Simulation summary

| formula | symmetry | case | experimental value | functional | remark | result |
|---|---|---|---|---|---|---|
| CdMnTe2 | Cm | +2.4% uniaxial strain along [010] | - | MACE-MPA-0 (machine-learned potential) | - | E_strain 2.402 meV atom⁻¹; uniaxial stress (tension positive) 0.900 GPa |
| γ-TiCu | P4/nmm | - | - | r2SCAN meta-GGA | doubtful: it includes the strain energy of another functional's geometry | relative total energy (P6̄m2 phase taken as zero) -299.3 meV atom⁻¹ |
| LiInO2 | I41/amd | +1.2% biaxial strain in the (001) plane | - | DFT (PBEsol) | - | atomic volume 11.0 A^3/atom |
| Ni₃SeO₆ | R3 | ε_biax = +1% in the (101̄0) plane | - | r2SCAN meta-GGA | not the ground state | largest single-site spin moment (m_max) 1.646 Bohr magnetons |
| AgCsF₃ perovskite | - | - | volume 17.94 Å³/atom (diffraction) | DFT (PBE) | - | atomic volume 19.0 A^3/atom |
| Cu₅Ta₂Ti₃ | P3m1 | - | - | EAM (force field) | without LO-TO splitting | top zone-centre optical mode 269 1/cm |
| RuTiO₃ | Cc | - | - | GW (G₀W₀@PBE) | - | calculated band gap 1.36 eV |
| ordered Ta₀.₅Nb₀.₅C | R3̄m | under uniaxial strain of +2.25% in the [0001] direction | - | MACE-MPA-0 (machine-learned potential) | - | E_strain 7.286 meV atom⁻¹; uniaxial stress (tension positive) 9.173 GPa |
| CdGeSe₂ | P6̄m2 | - | - | rVV10 | - | length of lattice vector a 4.230 Å; unit-cell edge length c 16.28 Å; D_calc 4.515 g/cm3; mean nearest-neighbor separation 2.652 Å |
| Ti₃Se₂Te₄ | P3m1 | - | - | PBE+D3(BJ) | - | density of states N(E) averaged over approximately EF ± 0.2 eV 0.444 states/eV per atom |
| MnKCsF₆ | Cmcm | - | - | r2SCAN meta-GGA | - | net magnetic moment μ 0.33 Bohr magnetons per atom |
| NiSi | F4̄3m | - | NiSi (orthorhombic, Pnma): density 5.92 g/cm³ (theoretical density) | DFT (PBE) | - | D_calc 4.223 g/cm3; mean nearest-neighbor separation 2.230 Å; length of lattice vector a 5.149 Å; shortest interatomic distance involving Ni 2.230 Å |
| Cr₅Te₈ | C2/m | - | - | DFT-LDA | - | DOS spin polarization near EF 15.06 %; largest single-site spin moment (m_max) 2.607 Bohr magnetons |
| AlBi₃O₆ | R3 | - | - | SevenNet-l3i5 (machine-learned potential) | - | C44 24.09 GPa; Poisson's ratio from the Hill-averaged bulk and shear moduli 0.422; longitudinal sound speed in the polycrystalline material 3.631 km s⁻¹; polycrystalline shear wave velocity 1.335 km s⁻¹; θD from the mean sound velocity 185.1 K |
| Na₄H₃F | Pm3̄m | +1% strain along [110], no Poisson relaxation | - | rev-vdW-DF2 | - | E_strain 0.251 meV atom⁻¹; uniaxial stress (tension positive) 0.577 GPa |
| layered LiNiO2 | R-3m | - | - | PW91 | doubtful: the average over energy may be far from the value at the Fermi level itself, and can even change the other way | density of states N(E) averaged over approximately EF ± 0.2 eV 0.601 states/eV per atom |
| MnO | R-3m | -1.5% biaxial strain in the (0001) plane, other dimensions held | unstrained MnO (NaCl type, rhombohedrally distorted, R-3m): ordered moment 4.7 μB (for Mn) | WC | - | largest single-site spin moment (m_max) 4.320 Bohr magnetons |
| Cd₂CaP₂ | P3̄m1 | ε_biax = -1% in the (0001) plane | unstrained Cd2CaP2 (P-3m1): volume 22.28 Å³/atom (diffraction) | PET-OMat-S (machine-learned potential) | - | atomic volume 22.5 A^3/atom |
| Ge₂Bi₂Te₅ | R3m | under uniaxial strain of -1.5% in the [11̄00] direction | - | rev-vdW-DF2 | - | atomic volume 31.6 A^3/atom |
| Eu₂Lu₃Si₃ | P6₃/mcm | - | - | PBE+U | - | largest single-site spin moment (m_max) 6.710 Bohr magnetons |
| ZnSmSi | P4/nmm | under uniaxial strain of -4.5% in the [100] direction | - | DFT (PBE) | - | atomic volume 20.5 A^3/atom |
| Na2MgHg | P63/mmc | - | - | PET-MAD-S 1.6 (machine-learned potential) | without LO-TO splitting | top zone-centre optical mode 200 1/cm |
| NiO | Cmce | in the unit cell of SnO | - | rVV10 | - | net magnetic moment μ 1.00 Bohr magnetons per atom |
| Zn₂NI | - | isolated sheet | - | PBE0@PBE | doubtful | electron affinity (EA) 3.38 eV |
| Bi2AlFeO6 | R3 | +1.5% uniaxial strain along [0001] | - | HSEsol | not the ground state | calculated band gap 3.19 eV |
| Zr₂SnSrO₆ | P4/mmm | - | - | HSE06@PBE | - | calculated band gap 4.20 eV |
| RuMo₇N₈ | P3̄m1 | ε_biax = -1% in the (0001) plane | - | DFT (PBEsol) | - | length of lattice vector a 2.803 Å; unit-cell edge length c 22.65 Å; D_calc 9.535 g/cm3; mean nearest-neighbor separation 2.129 Å; d_min(Ru–first shell) 2.198 Å; maximum distance from Ru to its first-shell neighbors 2.198 Å |
| In₃ScGa₂N₆ | C2 | - | - | DFT-LDA | - | hole effective mass mh* harmonically averaged over directions 0.631 m0 |
| NiCoO₂ | P2/m | ε_biax = +1.2% in the (001) plane | - | DFT-LDA | - | atomic volume 8.6 A^3/atom |
| NbTaHfC₃ | P3m1 | -3% strain along [0001], no Poisson relaxation | - | rev-vdW-DF2 | - | calculated band gap 0.00 eV |
| ordered Zr₀.₂₅Hf₀.₇₅S₂ | - | isolated sheet | - | HSE06@PBE | - | ionization energy 6.98 eV |
| ordered BaZr₀.₅Ti₀.₅O₃ | Pmm2 | strained +0.75% in shear between [001] and [100] | - | DFT (PBE) | doubtful: the cells may differ in a second way, such as a distortion that only some of them made, so their differences needn't come from the stated change | hole effective mass mh* harmonically averaged over directions 1.299 m0; E_strain -5.281 meV atom⁻¹; shear component of the stress tensor 0.059 GPa |